DFT results

| formula | space group | theory | result | experiment |
|---|---|---|---|---|
| H2 N1 Y2 | P-3m1, no. 164 | phonons alone in PBEsol, at 300 K | mean free path of electrons at 300 K 7.5 nm | - |
| double perovskite Ba2CoMoO6 | - | harmonic phonons (r²SCAN+U, with PBE+U's Born charges) | lowest optical phonon at Γ (negative if imaginary) by r2SCAN+U 120 cm⁻¹; highest phonon at Γ without the LO shift by r2SCAN+U 773 cm⁻¹; lowest phonon among the waves that double the cell (negative if imaginary) by r2SCAN+U 81 cm⁻¹; most imaginary phonon (negative, or 0 if there is none) by r2SCAN+U 0 cm⁻¹; top of the phonon spectrum by r2SCAN+U 773 cm⁻¹; mean phonon frequency by r2SCAN+U 304 cm⁻¹ | - |
| silver zirconium chloride (Ag2ZrCl6) | P-31m, no. 162 | r²SCAN+rVV10 | formation energy -1.50 eV per atom | - |
| potassium zinc arsenide (KZnAs) | P6_3/mmc, no. 194 | r²SCAN+rVV10 | volume 25.7 Å³ per atom | volume = 26.43 Å³/atom (diffraction) |